DFT results

DFT (r2SCAN) run on indium mononitride (InN) (F-43m), at 5 GPa (remark: without LO-TO splitting) finished: highest phonon wavenumber at q = 0 (without LO–TO splitting) = 484 cm⁻¹ [measured: InN (F-43m): highest zone-centre phonon 457 cm⁻¹ (film, Raman scattering)]
DFT (PBEsol) run on Ga5AgZr (P4/mmm) finished: DOS within ~0.2 eV of EF = 0.377 states/eV per atom
r2SCAN+rVV10 run on Pt2HfS6 (C2/m) finished: calculated electronic band gap = 1.20 eV
PET-OMat-S (machine-learned potential) run on Cd5ZnS4Se2 (Cm) finished: formation energy = -0.65 eV per atom
DFT (PBEsol) run on SrCaNCl (P-3m1) finished: VRH shear modulus G = 34.66 GPa, polycrystalline Young's modulus (Hill) = 86.69 GPa, elastic stiffness c11 = 113.0 GPa, elastic stiffness c12 = 36.57 GPa, elastic stiffness c13 = 28.33 GPa
rVV10 run on WNbSe2Te2 (P3m1) finished: DOS within ~0.2 eV of EF = 0.579 states/eV per atom, VRH shear modulus G = 21.23 GPa, polycrystalline Young's modulus (Hill) = 54.65 GPa, elastic stiffness c11 = 123.0 GPa, elastic stiffness c12 = 33.75 GPa, elastic stiffness c13 = 13.82 GPa
DFT (r2SCAN) run on ordered Ge0.75Sn0.25 (P3m1) finished: DOS within ~0.2 eV of EF = 0.048 states/eV per atom
DFT (PBEsol) run on Ti3Zn2In (Cmmm) finished: DOS within ~0.2 eV of EF = 1.030 states/eV per atom, VRH shear modulus G = 50.07 GPa, polycrystalline Young's modulus (Hill) = 131.3 GPa, maximum site-projected spin moment = 0.076 Bohr magnetons, isotropic Poisson ratio (VRH) = 0.311, longitudinal sound velocity vl (polycrystalline) = 5.218 km/s
DFT (r2SCAN) run on Cd3Hg2Te5 (I-4m2) (remark: without LO-TO splitting) finished: highest phonon wavenumber at q = 0 (without LO–TO splitting) = 153 cm⁻¹
rev-vdW-DF2 run on Rh2ZrSc (Fm-3m) finished: formation energy = -0.90 eV per atom
r2SCAN+D3(BJ) run on SnHf2Se6 (P-3m1), +1% biaxial strain in the (0001) plane finished: energy relative to the unstrained structure = 2.260 meV atom⁻¹, average in-plane stress (tensile positive) = 1.386 GPa
DD-RSH-CAM run on scheelite-type yttrium vanadate, -1% biaxial strain in the (100) plane finished: calculated electronic band gap = 5.77 eV [measured: unstrained YVO4 (I41/amd): band gap 3.8 eV]
DFT (PBEsol) run on InAgNi2 (P4/mmm) finished: compression modulus = 153 GPa
PBEsol+DMFT run on HfFeIrAl (F-43m) finished: maximum long-time d-shell magnetic moment in the paramagnetic phase = 0.106 Bohr magnetons, largest instantaneous d-shell moment m_inst = 1.620 Bohr magnetons
hybrid DFT (HSE06) run on B3PAsSb (P3m1), +1.6% uniaxial strain along [0001], other dimensions held finished: calculated min. direct gap = 2.298 eV
r2SCAN+D4 run on As4O2SeS3 (P1) (remark: doubtful: it includes the strain energy of another functional's geometry) finished: formation energy = -0.52 eV per atom